Simulation summary

half-Heusler DyNiSb; HSE06 (remark: 4f levels left out); theoretical least direct gap: 1.55 eV
Bi₂Mo₃O₁₂ (bismuth molybdenum oxide) [#14], geometry optimized with r2SCAN; HISS; theoretical least direct gap: 4.21 eV [observed: band gap = 2.88 eV]
rock-salt SnTe [#225], geometry optimized with r2SCAN; LC-ωPBE; theoretical least direct gap: 3.53 eV [observed: band gap = 0.18 eV]
Li₂EuGeS₄ [#121]; HSE06+D3; theoretical least direct gap: 2.07 eV
orthorhombic ZnGeN2 [Pna21], on the r2SCAN structure; G0W0 from r2SCAN, plus r2SCAN's shift by spin-orbit coupling; theoretical least direct gap: 3.45 eV [observed: band gap = 3.2 eV]
Na2In2GeSe6 [Cc]; RPBE; theoretical least direct gap: 1.51 eV [observed: band gap = 2.47 eV (monoclinic)]
benitoite (BaTiSi₃O₉); PBE0; theoretical least direct gap: 5.88 eV
CdSb (cadmium antimonide) [#61], at the r2SCAN+rVV10 geometry; G0W0 from r2SCAN; theoretical least direct gap: 0.73 eV
2H-WSe₂; PBE; theoretical least direct gap: 1.53 eV [observed: smallest direct gap = 1.69 eV (as the energy of the A exciton, extrapolated to 0 K, by reflectance contrast spectroscopy, on a flake 20 nm thick)]
Na3VB6O13 [P212121], on the r2SCAN structure; CAM-B3LYP; theoretical least direct gap: 8.44 eV
cubic Rb₂TeBr₆, at the r2SCAN+rVV10 geometry; mBJ; theoretical least direct gap: 2.59 eV
Zn₂In₂S₅ (zinc indium sulfide) [#160], at the r2SCAN+rVV10 geometry; HSE06 with spin-orbit coupling; theoretical least direct gap: 0.84 eV [observed: band gap = 2.5 eV (IIIa, 300 K, direct, E perpendicular to c, reflection)]